Calculated properties

[r²SCAN] NaAlF4 (Cmcm): ε_elec from r2SCAN = 1.83
[r²SCAN] orthorhombic K2PdBr2F2 (Cmmm): ε_elec from r2SCAN = 3.39
[r²SCAN] monoclinic KInSn2S6 (Cm): ε_elec from r2SCAN = 4.78
[r²SCAN] orthorhombic SnO (Pmn21): ε_elec from r2SCAN = 6.33
[r²SCAN] Sc4N2S3 (Pnnm): ε_elec from r2SCAN = 7.21
[r²SCAN] cubic Sr3NCl3 (Pm-3m): ε_elec from r2SCAN = 4.14
[r²SCAN] tetragonal Ag2MgSiSe4 (I-42m): ε_elec from r2SCAN = 6.26
[r²SCAN] beta-CaAlF5: ε_elec from r2SCAN = 1.97
[r²SCAN] calcite-type MgCO3: ε_elec from r2SCAN = 2.66
[r²SCAN] orthorhombic RbNaO (Cmcm): ε_elec from r2SCAN = 3.23
[r²SCAN] tetragonal AgBiOI2 (P4/nmm): ε_elec from r2SCAN = 6.41
[r²SCAN] KCaCl3 (Cmcm): ε_elec from r2SCAN = 2.58
[r²SCAN] Si2O3Br2 (I213): ε_elec from r2SCAN = 2.40
[r²SCAN] ilmenite-type ZnSiO3 (R-3): ε_elec from r2SCAN = 3.54
[r²SCAN] orthorhombic PbCuO2Br (Cmcm): ε_elec from r2SCAN = 7.96
[r²SCAN] orthorhombic CaAl2Se4 (Cccm): ε_elec from r2SCAN = 5.38
[r²SCAN] monoclinic Cs2PbCu4S4 (C2/m): ε_elec from r2SCAN = 7.27
[r²SCAN] hexagonal NaAg3Bi2O6 (P-6c2): ε_elec from r2SCAN = 6.00
[r²SCAN] dolomite-type SrSn(BO3)2: ε_elec from r2SCAN = 3.01
[r²SCAN] LiAlF4 (Cccm): ε_elec from r2SCAN = 1.77
[r²SCAN] Li3Al2H8(BH4) (P21): ε_elec from r2SCAN = 2.37
[r²SCAN] cubic Li3PSe4 (P-43m): ε_elec from r2SCAN = 3.00
[r²SCAN] monoclinic Na2ZrS3 (C2/m): ε_elec from r2SCAN = 5.53
[r²SCAN] α-cristobalite AlPO4: ε_elec from r2SCAN = 2.15 [measured: AlPO4 (P3221): electronic permittivity = 2.32 (in the basal plane, optical value quoted from Weber's handbook)]